Computed values

Compound  Symmetry  Case  lab value  Functional  Remark  Result
C14H16Cl2N2O6  P-1, triclinic  biaxially strained by +2.4% in the (100) plane  C14H16Cl2N2O6 (P-1): a = 4.966, b = 7.477, c = 11.845 Å (single crystal, 180 K, single-crystal X-ray diffraction, on the paper's own axes)  r2SCAN+D3(BJ)  -  lattice constant a 4.844 Å; cell parameter along the b axis 7.345 Å; unit-cell edge length c 12.07 Å; ρ_calc 1.624 g/cc; average nearest-neighbor distance 1.161 Å; smallest first-neighbour distance of carbon 1.086 Å
TlHf2C MAX phase  -  -  a = 3.32, c = 14.63 Å (Cr2AlC type (H-phase)), density = 13.65 g/cm³ (M2AX (211 MAX phase), theoretical density from lattice parameters)  r²SCAN  -  lattice constant a 3.329 Å; unit-cell edge length c 14.74 Å; ρ_calc 13.46 g/cc; average nearest-neighbor distance 2.485 Å
Al2PtNiCo3Ti3  Cm, monoclinic  uniaxial [010] strain of -2.4%  -  r²SCAN  -  lattice constant a 12.93 Å; cell parameter along the b axis 4.094 Å; unit-cell edge length c 5.222 Å; ρ_calc 7.905 g/cc; average nearest-neighbor distance 2.508 Å; smallest first-neighbour distance of platinum 2.576 Å
hafnium titanium tin sulfide (Hf2Ti2SnS10)  C2/m, monoclinic  -  -  r2SCAN+D3(BJ)  -  lattice constant a 21.91 Å; cell parameter along the b axis 3.547 Å; unit-cell edge length c 8.470 Å; ρ_calc 4.652 g/cc; average nearest-neighbor distance 2.462 Å; β angle of the conventional unit cell 104.7 °
wurtzite CdS  -  -  a = 4.137, c = 6.716 Å (hexagonal), density = 4.82 g/cm³ (300 K)  HSE06  -  lattice constant a 4.173 Å; unit-cell edge length c 6.780 Å; ρ_calc 4.693 g/cc; average nearest-neighbor distance 2.550 Å; smallest first-neighbour distance of sulfur 2.550 Å; d_max from S to its first coordination shell 2.556 Å
yttrium lutetium oxide (YLuO3)  Pnma, orthorhombic  -  -  r²SCAN  -  lattice constant a 5.866 Å; cell parameter along the b axis 8.267 Å; unit-cell edge length c 5.585 Å; ρ_calc 7.648 g/cc; average nearest-neighbor distance 2.197 Å; smallest first-neighbour distance of lutetium 2.177 Å
Ni2Ti2SiGe  P21/m, monoclinic  under 4 GPa  -  r²SCAN  -  lattice constant a 6.131 Å; cell parameter along the b axis 3.652 Å; unit-cell edge length c 6.995 Å; ρ_calc 6.656 g/cc; average nearest-neighbor distance 2.389 Å; smallest first-neighbour distance of nickel 2.270 Å
hafnium copper arsenide (Hf2CuAs4)  P-4m2, tetragonal  -  -  r²SCAN  -  lattice constant a 3.738 Å; unit-cell edge length c 9.110 Å; ρ_calc 9.397 g/cc; average nearest-neighbor distance 2.584 Å
intermetallic U2Pt2Sn  P4/mbm, tetragonal  -  -  PBEsol  -  lattice constant a 7.625 Å; unit-cell edge length c 3.645 Å; ρ_calc 15.44 g/cc; average nearest-neighbor distance 2.842 Å; smallest first-neighbour distance of uranium 2.806 Å; d_max from U to its first coordination shell 2.952 Å
Mg2HgZnSeTe3  Pmm2  -  -  HSE06  -  lattice constant a 4.451 Å; cell parameter along the b axis 8.919 Å; unit-cell edge length c 6.283 Å; ρ_calc 5.168 g/cc; average nearest-neighbor distance 2.635 Å
strontium calcium molybdenum nitride (SrCa2MoN4)  Pmn21, orthorhombic  -  -  HSE06  -  lattice constant a 7.762 Å; cell parameter along the b axis 6.486 Å; unit-cell edge length c 5.545 Å; ρ_calc 3.804 g/cc; average nearest-neighbor distance 2.031 Å; smallest first-neighbour distance of strontium 2.421 Å
lithium manganese copper oxide (Li14MnCuO9)  P3, trigonal  biaxially strained by +3% in the (0001) plane  -  r²SCAN  -  lattice constant a 5.920 Å; unit-cell edge length c 7.764 Å; ρ_calc 2.534 g/cc; average nearest-neighbor distance 1.921 Å; d_max from Li to its first coordination shell 2.535 Å; out-of-plane strain ε_⊥ for the (0001) orientation -2.181 %
W2Mo2S7Te  P3m1, trigonal  -  -  HSE06+D3  -  lattice constant a 3.179 Å; unit-cell edge length c 25.48 Å; ρ_calc 6.789 g/cc; average nearest-neighbor distance 2.416 Å; smallest first-neighbour distance of molybdenum 2.374 Å; d_max from Mo to its first coordination shell 2.670 Å
Fe8Co  I4/mmm  -  -  r²SCAN  -  lattice constant a 8.571 Å; unit-cell edge length c 2.840 Å; ρ_calc 8.050 g/cc; average nearest-neighbor distance 2.454 Å
intermetallic RhCo3Ag3Cu  P-4m2, tetragonal  biaxially strained by -1.5% in the (110) plane  -  PBEsol  -  lattice constant a 3.833 Å; unit-cell edge length c 7.155 Å; ρ_calc 10.54 g/cc; average nearest-neighbor distance 2.567 Å; smallest first-neighbour distance of rhodium 2.668 Å; d_max from Rh to its first coordination shell 2.752 Å
cadmium mercury telluride (CdHg2Te3)  F222, orthorhombic  -  -  r²SCAN  doubtful: the k-mesh, or the interpolation on it, may be too coarse  lattice constant a 3.313 Å; cell parameter along the b axis 8.203 Å; unit-cell edge length c 24.81 Å
intermetallic NbWRuNi5  Pmm2, orthorhombic  biaxially strained by -1% in the (001) plane  -  r²SCAN  -  lattice constant a 3.598 Å; cell parameter along the b axis 3.713 Å; unit-cell edge length c 7.326 Å; ρ_calc 11.39 g/cc; average nearest-neighbor distance 2.545 Å; smallest first-neighbour distance of nickel 2.504 Å
CdSnSSe  P2/m, monoclinic  biaxially strained by -0.8% in the (001) plane  -  r²SCAN  -  lattice constant a 6.950 Å; cell parameter along the b axis 4.061 Å; unit-cell edge length c 7.130 Å; ρ_calc 5.987 g/cc; average nearest-neighbor distance 2.830 Å; smallest first-neighbour distance of cadmium 2.786 Å
Mg3Pd4In2  P-3m1  -  -  r²SCAN  -  lattice constant a 4.527 Å; unit-cell edge length c 8.617 Å; ρ_calc 7.908 g/cc; average nearest-neighbor distance 2.741 Å
dysprosium copper nickel germanide (DyCuNiGe2)  I-4m2, tetragonal  -  -  PBEsol  -  lattice constant a 4.007 Å; unit-cell edge length c 9.987 Å; ρ_calc 8.906 g/cc; average nearest-neighbor distance 2.512 Å; smallest first-neighbour distance of dysprosium 3.091 Å; d_max from Dy to its first coordination shell 3.201 Å
YSc2Hf3N6  C2/m  +2% biaxial strain in the (010) plane  -  r²SCAN  -  lattice constant a 5.699 Å; cell parameter along the b axis 9.583 Å; unit-cell edge length c 5.730 Å; ρ_calc 8.978 g/cc; average nearest-neighbor distance 2.252 Å; smallest first-neighbour distance of nitrogen 2.209 Å
GeSbS  C2/m, monoclinic  -  -  r2SCAN+rVV10  -  lattice constant a 14.65 Å; cell parameter along the b axis 3.292 Å; unit-cell edge length c 7.082 Å; ρ_calc 4.830 g/cc; average nearest-neighbor distance 2.382 Å; β angle of the conventional unit cell 114.3 °
intermetallic Ru3Pt  Imm2, orthorhombic  -  -  r²SCAN  -  lattice constant a 2.726 Å; cell parameter along the b axis 8.657 Å; unit-cell edge length c 4.721 Å; ρ_calc 14.86 g/cc; average nearest-neighbor distance 2.651 Å; smallest first-neighbour distance of ruthenium 2.648 Å
Al5PSb4  I-4, tetragonal  under 3 GPa  -  r²SCAN  -  lattice constant a 9.395 Å; unit-cell edge length c 5.947 Å; ρ_calc 4.131 g/cc; average nearest-neighbor distance 2.495 Å